DFT results

Within PBEsol, PtSi4Ti2Zr (Pm) (-1.5% biaxial strain in the (001) plane) is found to have a cell length a of 4.867 Å, a lattice parameter b of 3.652 Å, a length of lattice vector c of 6.918 Å, a density ρ of 6.676 g/cc, a mean distance to the closest neighbouring atom of 2.455 Å and a minimum first-shell distance around Pt of 2.406 Å.
Ca2CoO6Re (I4/m) was studied in PBE, where its density ρ equals 5.961 g/cc, its mean distance to the closest neighbouring atom equals 2.025 Å, its cell length a equals 5.493 Å, its length of lattice vector c equals 7.780 Å and its average of the 12 shortest interatomic distances from the Ca site equals 2.765 Å.
Within HSE06, MgOS (R3m) is found to have a calculated E_g of 0.59 eV.
Within PBE+D3(BJ), MgZnS10 (C2/m) (on the lattice of MgCdS10) is found to have a mean distance to the closest neighbouring atom of 2.134 Å and an average of the 6 shortest interatomic distances from the Zn site of 2.596 Å.
GaInNSb (Pmm2) was studied in r2SCAN, where its cell volume per atom equals 21.0 Å^3/atom.
β-tin Ge (I41/amd) was studied in PBEsol, where its cell volume per atom equals 18.3 Å^3/atom. Measurements on Ge (Fd-3m) find a volume of 22.63 Å³/atom (298 K, diffraction).
Within HSEsol, MgO2Sn (P4/nmm) is found to have a calculated minimum direct energy gap of 3.285 eV.
galena (PbS) (Fm-3m) was studied in r2SCAN, where its cell length a equals 5.975 Å, its density ρ equals 7.451 g/cc and its mean distance to the closest neighbouring atom equals 2.987 Å. In the lab, PbS (Fm-3m) shows a = 5.936 Å (halite, 298 K) and a density of 7.6 g/cm³ (cubic, 298 K).
Within PBEsol, corundum O3V2 (R-3c) is found to have a calculated E_g of 0.00 eV. As measured, O3V2 (C2/c) has a band gap of 0.6 eV (at an unstated temperature).
WNbSe3Te (P3m1) (+3% biaxial strain in the (0001) plane, other dimensions held) was studied in rev-vdW-DF2, where its electronic density of states near the Fermi level (within about 0.2 eV) equals 0.529 states/eV per atom and its average in-plane normal stress (+ tensile, − compressive) equals 5.060 GPa.
Within PET-MAD-S 1.6 (machine-learned potential), ordered Hf0.5Ti0.5N (P-6m2) (remark: without LO-TO splitting) is found to have a highest Γ-point phonon frequency of 681 cm-1.
Within SevenNet-0 (machine-learned potential), Ga2PSb (P-4m2) is found to have a modulus of rigidity (Hill average) of 19.56 GPa, a VRH-averaged elastic modulus E of 52.32 GPa, a c11 of 80.50 GPa, a c12 of 33.87 GPa, a c13 of 43.30 GPa and a c33 of 82.43 GPa.
Within LDA, CHf2N (R-3m) is found to have an electronic density of states near the Fermi level (within about 0.2 eV) of 0.232 states/eV per atom and an avg. Fermi velocity v_F of 8.846 10⁵ m/s.
Within GFN1-xTB (tight binding), ordered MoS1.25Se0.75 (P3m1) (+1% biaxial strain in the (0001) plane) (remark: doubtful: it relaxed to a cell whose proportions differ from the given one's by over 8%) is found to have a calculated minimum direct energy gap of 0.319 eV.
Within PET-OMAD-S+D3(BJ) (machine-learned potential), AlBNAs (P-6m2) (at 3 GPa) is found to have a lowest zone-center optical phonon frequency (negative if imaginary) of -206.3 cm-1.
CaCu5-type LaNi5 (P6/mmm) (+1.6% biaxial strain in the (0001) plane, other dimensions held) was studied in PBEsol, where its electronic density of states near the Fermi level (within about 0.2 eV) equals 1.027 states/eV per atom, its spin polarization near the Fermi level equals -31.63 %, its largest atomic spin magnetic moment equals 0.367 μ_B, its total energy per atom referenced to zero strain equals 6.842 meV per atom and its average in-plane normal stress (+ tensile, − compressive) equals 5.099 GPa.
ordered KTa0.5Nb0.5O3 (P4/mmm) was studied in PBE, where its calculated E_g equals 1.67 eV. In experiments on KTa0.5Nb0.5O3 (alloy), the band gap is 3.6 eV.
Within PET-OMat-S (machine-learned potential), Tl2LiSbI6 (Fm-3m) (remark: without LO-TO splitting) is found to have a highest Γ-point phonon frequency of 200 cm-1.
Within GFN1-xTB (tight binding), karrooite (MgO5Ti2) (at 9 GPa) is found to have a cell volume per atom of 9.3 Å^3/atom. Measurements on MgO5Ti2 (Cmcm) at ambient pressure find a volume of 11.37 Å³/atom (diffraction).
Within PBEsol, BiLi2NbO6 (R3) (+3.6% biaxial strain in the (0001) plane) is found to have a cell volume per atom of 12.7 Å^3/atom.
HfSeTe (C2/m) was studied in PBE+D3(BJ), where its cell volume per atom equals 26.8 Å^3/atom.
Al2NP (R3m) (+1% uniaxial strain along [1-100]) was studied in PBEsol, where its total energy per atom referenced to zero strain equals 0.409 meV per atom and its applied uniaxial stress (σ > 0 for tension) equals 1.066 GPa.
Within PBEsol, face-centered cubic Ir is found to have a c44 of 282.4 GPa, a ν (Hill average) of 0.243, a longitudinal acoustic velocity (polycrystalline average) of 5.614 km s⁻¹, a transverse elastic wave velocity in the polycrystal of 3.271 km s⁻¹ and a θ_D from elastic constants of 447.4 K. Experiment gives Ir (Fm-3m) a C44 of 270 GPa (0 K), a Poisson's ratio of 0.26, a longitudinal speed of sound of 5.416 km/s (cubic, 0 K), a transverse speed of sound of 3050 m/s (fcc) and a Debye temperature of 430 K (fcc, mean value).
hexagonal BN was studied in HSE06@PBE, where its calculated E_g equals 4.79 eV. In the lab, BN (P63/mmc) shows a band gap of 6.1 eV (h-BN).